Simulation summary

PBEsol predicts that tetragonal Pb₂TiTaO₆ (space group No. 123) (+1% [100] uniaxial strain) has a lattice constant c of 7.966 Å, a density of 9.610 g/cm³, a mean distance to the nearest neighbour of 2.134 Å, a shortest distance from Pb to its first shell of neighbours of 2.687 Å, a longest distance from Pb to its first shell of neighbours of 2.966 Å and a mean transverse strain of -0.246 %. PBEsol gives hexagonal Fe₃Sn (space group No. 194) (non-spin-polarized) a lattice constant c of 4.113 Å and a density of 9.661 g/cm³. Experimentally, Fe3Sn (P63/mmc) has a = 5.463, c = 4.355 Å (powder X-ray diffraction). PBE predicts that hexagonal InN (-3% biaxial strain parallel to (101̄0)) has a lattice constant c of 5.617 Å, a density of 6.881 g/cm³, a mean distance to the nearest neighbour of 2.162 Å, a shortest distance from In to its first shell of neighbours of 2.162 Å, a longest distance from In to its first shell of neighbours of 2.169 Å and a strain normal to the (10-10) plane of 2.655 %. When unstrained InN (P63mc) is measured, a = 3.533, c = 5.692 Å and the density is 6.88 g/cm³. PBEsol gives ZnO (space group P42/mnm) (-1.5% uniaxial strain along [100]) a lattice constant c of 3.261 Å, a density of 5.468 g/cm³, a mean distance to the nearest neighbour of 1.940 Å, a shortest distance from Zn to its first shell of neighbours of 1.940 Å, a longest distance from Zn to its first shell of neighbours of 2.013 Å and a mean transverse strain of 0.549 %. Experimentally, unstrained ZnO (zincite, P63mc) has a density of 5.606 g/cm³.